DFT results

[mBJ] Ag2SiTe3 (Cc, monoclinic): hole effective mass (harmonic mean over directions) = 0.326 mₑ
[TM] RbClF (I4/mmm, tetragonal) (remark: doubtful): hole effective mass (harmonic mean over directions) = 3.667 mₑ
[rev-vdW-DF2] δ-GaSe, shear strain of +4.5% between the [1-100] and [11-20] directions: hole effective mass (harmonic mean over directions) = 0.191 mₑ, strain energy = 5.271 meV/atom, stress in shear = 1.510 GPa [observed: GaSe (P63mc): hole mass = 1.33 m_e (film, 2 layers, in the basal plane, room-temperature ARPES)]
[DFT-LDA] RbNiO6I (P312), at 6 GPa: hole effective mass (harmonic mean over directions) = 3.314 mₑ
[DFT (PBEsol)] GaLiO2 (R-3m, rhombohedral) (remark: doubtful): hole effective mass (harmonic mean over directions) = 1.387 mₑ
[DFT (PBEsol)] ordered Cd0.5Zn0.5Te (Pna21, orthorhombic), -3.6% [001] uniaxial strain: hole effective mass (harmonic mean over directions) = 0.177 mₑ, strain energy = 9.042 meV/atom, uniaxial tensile stress (negative in compression) = -2.529 GPa
[TASK] Sr2ZrO2Te2 (I4/mmm): hole effective mass (harmonic mean over directions) = 0.390 mₑ, optical transition energy (median) = 6.072 eV
[r2SCAN meta-GGA] MgAs2O6 (P-421m): hole effective mass (harmonic mean over directions) = 2.351 mₑ, shear modulus (VRH average) = 93.17 GPa, VRH Young's modulus = 237.4 GPa, elastic stiffness coefficient c13 = 125.8 GPa, elastic stiffness coefficient c33 = 407.0 GPa
[r2SCAN meta-GGA] beta-cristobalite SiO2 (I-42d), -1.2% biaxial strain in the (100) plane (remark: doubtful: two programs disagree under PBEsol): hole effective mass (harmonic mean over directions) = 3.708 mₑ
[MS1] IrN2 (P21/c, monoclinic): hole effective mass (harmonic mean over directions) = 0.400 mₑ
[MGGAC] C17H22O5S (P1, triclinic) (remark: doubtful): hole effective mass (harmonic mean over directions) = 7.999 mₑ
[rVV10] C12H8AuN5O3 (C2), +1.5% biaxial strain in the (001) plane (remark: doubtful): hole effective mass (harmonic mean over directions) = 2.592 mₑ